Calculated properties

Cr2OSBr2 (Pmm2) by LDA → volume 19 Å³/atom
ordered In0.5Ga0.25Al0.25N (Cm) by PET-OMat-S (machine-learned potential) → volume 13 Å³/atom
HfVSe4 (P2/m), at 4 gigapascals by PBE+D3(BJ) → volume 20 Å³/atom
HgZnSe2 (P3m1), +2.4% uniaxial strain along [1-100] by PBEsol → volume 26 Å³/atom
ordered RbAg4Te1.5Se1.5 (Pmm2) by MACE-MPA-0 (machine-learned potential) → volume 27 Å³/atom
CsAgF3 perovskite (I4/mcm), (001) biaxial strain, ε = +3% by PBE → volume 20 Å³/atom [lab value: unstrained CsAgF3 (I4/mcm): volume 17.94 Å³/atom (diffraction)]
Hf2CoPt3Si4 (C222) by PET-OMat-S (machine-learned potential) → volume 15 Å³/atom
Ga4Al4N7P (Cm), -1.2% biaxial strain in the (010) plane by MACE-MPA-0+D3(BJ) (machine-learned potential) → volume 12 Å³/atom
Ag2CuSn (Pmn21), at 15 gigapascals by PBEsol → volume 15 Å³/atom
ordered Mo0.5W0.5N (Pmm2) by PET-OMat-S (machine-learned potential) → volume 10 Å³/atom
Hf2ZrMoN4 (P3m1), at 5 gigapascals by PET-OMat-S (machine-learned potential) → volume 12 Å³/atom
Sr2ZrO4 (Pbam), (010) biaxial strain, ε = -0.5% by PBE → volume 15 Å³/atom